With PBE, we obtain for NaLaZr2O6 [I-42m] a cell parameter a of 5.726 angstrom, a c lattice constant of 8.368 angstrom, a crystal density of 5.330 g cm⁻³, a mean NN distance of 2.190 angstrom, a minimum distance from Na to its nearest neighbors of 2.681 angstrom and a longest Na–neighbour distance in the first coordination sphere of 2.863 angstrom.

With PBEsol, we obtain for a free-standing 2D crystal of tellurium monoiodide a cell parameter a of 8.101 angstrom, a lattice parameter b of 9.753 angstrom, a mean NN distance of 2.891 angstrom, a thickness excluding van der Waals radii of 4.570 angstrom, a minimum distance from I to its nearest neighbors of 2.775 angstrom and a longest I–neighbour distance in the first coordination sphere of 3.544 angstrom.

Calculations on ZrW2S6 [P3m1] (-1% biaxial strain in the (0001) plane) with PBE+D3(BJ) yield a cell parameter a of 3.238 angstrom, a c lattice constant of 17.99 angstrom, a crystal density of 6.620 g cm⁻³, a mean NN distance of 2.450 angstrom, a minimum distance from W to its nearest neighbors of 2.422 angstrom and a longest W–neighbour distance in the first coordination sphere of 2.425 angstrom.

Calculations on Ga2NP [P3m1] (-1% biaxial strain in the (0001) plane) with PBE yield a cell parameter a of 3.518 angstrom, a c lattice constant of 5.931 angstrom, a crystal density of 4.817 g cm⁻³, a mean NN distance of 2.083 angstrom, a minimum distance from Ga to its nearest neighbors of 1.978 angstrom and a longest Ga–neighbour distance in the first coordination sphere of 2.382 angstrom.

With PBEsol, we obtain for NiZr2 [I4/mcm] (at 4.5 GPa) a cell parameter a of 6.361 angstrom, a c lattice constant of 5.078 angstrom, a crystal density of 7.795 g cm⁻³, a mean NN distance of 2.646 angstrom, a minimum distance from Ni to its nearest neighbors of 2.539 angstrom and a longest Ni–neighbour distance in the first coordination sphere of 2.700 angstrom. Measurements on NiZr2 (CuAl2 (C16) type, I4/mcm) at ambient pressure find a = 6.483, c = 5.267 Å (298 K). Measurements on NiZr2 (I4/mcm) at ambient pressure find a density of 7.234 g/cm³ (single crystal, 293 K).

With PBE, we obtain for Sn2GeSi [P3m1] (at 4.5 GPa) a cell parameter a of 4.217 angstrom, a c lattice constant of 6.944 angstrom, a crystal density of 5.250 g cm⁻³, a mean NN distance of 2.581 angstrom, a minimum distance from Ge to its nearest neighbors of 2.599 angstrom and a longest Ge–neighbour distance in the first coordination sphere of 2.620 angstrom.

Calculations on a free-standing 2D crystal of In2Bi2SeTe5 with PBEsol yield a cell parameter a of 4.195 angstrom, a lattice parameter b of 7.478 angstrom, a mean NN distance of 2.925 angstrom and a thickness excluding van der Waals radii of 7.119 angstrom.

With PBE, we obtain for a free-standing 2D crystal of tungsten disulfide (-1.5% uniaxial strain in its plane, at right angles to a shortest lattice vector) a cell parameter a of 3.208 angstrom, a lattice parameter b of 5.638 angstrom, a mean NN distance of 2.427 angstrom, a thickness excluding van der Waals radii of 3.500 angstrom, a minimum distance from W to its nearest neighbors of 2.405 angstrom and a longest W–neighbour distance in the first coordination sphere of 2.759 angstrom.

With PBEsol, we obtain for cubic TaBiBa2O6 [Fm-3m] (+3% uniaxial strain along [111]) a cell parameter a of 8.592 angstrom, a crystal density of 7.974 g cm⁻³, a mean NN distance of 2.209 angstrom, a minimum distance from O to its nearest neighbors of 1.984 angstrom, a longest O–neighbour distance in the first coordination sphere of 1.984 angstrom and an average Poisson strain of -1.153 %.

Calculations on SnSiGe2O8 [P-1] with r2SCAN yield a cell parameter a of 4.461 angstrom, a lattice parameter b of 5.293 angstrom, a c lattice constant of 5.295 angstrom, a crystal density of 6.062 g cm⁻³, a mean NN distance of 1.841 angstrom and a minimum distance from Si to its nearest neighbors of 1.783 angstrom.

With PBEsol, we obtain for Al5Cu [P-3m1] (-3% uniaxial strain along [0001]) a cell parameter a of 2.848 angstrom, a c lattice constant of 26.05 angstrom, a crystal density of 3.602 g cm⁻³, a mean NN distance of 2.680 angstrom, a minimum distance from Al to its nearest neighbors of 2.552 angstrom and a longest Al–neighbour distance in the first coordination sphere of 2.848 angstrom.

With PBE, we obtain for a sheet of TiSnF8 a cell parameter a of 5.722 angstrom, a mean NN distance of 1.887 angstrom, a thickness excluding van der Waals radii of 3.795 angstrom, a minimum distance from F to its nearest neighbors of 1.782 angstrom and a longest F–neighbour distance in the first coordination sphere of 2.087 angstrom.

Calculations on CaNi2Si [P63/mmc] with PBEsol yield a cell parameter a of 3.949 angstrom, a c lattice constant of 9.750 angstrom, a crystal density of 4.681 g cm⁻³ and a mean NN distance of 2.443 angstrom. In experiments on CaNi2Si (P63/mmc), a = 4.004, c = 9.886 Å.

Calculations on In3Ga3Al2N8 [Cm] (+1.5% biaxial strain in the (100) plane) with PBE yield a cell parameter a of 22.36 angstrom, a lattice parameter b of 3.369 angstrom, a c lattice constant of 5.852 angstrom, a crystal density of 5.616 g cm⁻³, a mean NN distance of 1.987 angstrom and a minimum distance from N to its nearest neighbors of 1.876 angstrom.

Calculations on PtK2C2 [P-3m1] (+1.5% biaxial strain in the (11-20) plane) with PBEsol yield a cell parameter a of 5.125 angstrom, a c lattice constant of 5.260 angstrom, a crystal density of 4.181 g cm⁻³, a mean NN distance of 2.103 angstrom, a minimum distance from Pt to its nearest neighbors of 1.989 angstrom and a longest Pt–neighbour distance in the first coordination sphere of 1.989 angstrom. Measurements on unstrained PtK2C2 (P-3m1) find a = 5.123 Å (298 K, neutron powder diffraction).

With PBEsol, we obtain for Ba2SnPbO6 [Fm-3m] a cell parameter a of 8.400 angstrom, a crystal density of 7.805 g cm⁻³, a mean NN distance of 2.246 angstrom, a minimum distance from O to its nearest neighbors of 2.054 angstrom and a longest O–neighbour distance in the first coordination sphere of 2.147 angstrom.